Formula & Space group & Case & Method & Volume [Å3/atom] & expt. \\
\hline
monoclinic Cs4RbSiBiAs2 & P21/m, no. 11 & - & r²SCAN & 42.6 & - \\
tetragonal HfMgCs2O4 & I-4, no. 82 & - & PBE0 & 20.4 & - \\
hexagonal BiRhHf & P63mc, no. 186 & spin-restricted & r2SCAN+rVV10 & 20.9 & - \\
NbRuSi & P-62m & - & r²SCAN & 14.7 & - \\
orthorhombic TaSbO4 & Pna21, no. 33 & - & r2SCAN+rVV10 & 13.3 & TaSbO4 (Pnna): volume = 13.37 Å³/atom (diffraction) \\
tetragonal MgAg2GeTe4 & I-42m, no. 121 & - & r2SCAN+rVV10 & 31.5 & - \\
monoclinic SnTi3O8 & C2/m, no. 12 & - & B3LYP & 13.7 & - \\
La3N2F3 & C2/m & - & r2SCANh & 18.8 & - \\
Ti3SnPo4O16 & C2 & - & r2SCANh & 12.0 & - \\
monoclinic SnCs3PTe2 & P21/c, no. 14 & - & r2SCAN+rVV10 & 42.3 & - \\
rhombohedral Cu3K2S2Cl & R-3m, no. 166 & - & r2SCAN+rVV10 & 24.3 & - \\
rhombohedral Al12Fe7WSi10 & R3, no. 146 & - & r²SCAN & 13.6 & - \\
hexagonal nickel monoselenide & P63/mmc, no. 194 & - & r²SCAN & 16.1 & volume = 15.51 Å³/atom (diffraction) \\
monoclinic AlTiB2O6 & P2/c, no. 13 & - & r2SCAN+U & 8.7 & - \\
SrSn2Sb2 & R-3m & - & r2SCAN+rVV10 & 32.1 & - \\
rhombohedral ordered Sn0.5Ge0.5Se0.5S0.5 & R3m, no. 160 & - & HSE06+D3 & 24.0 & - \\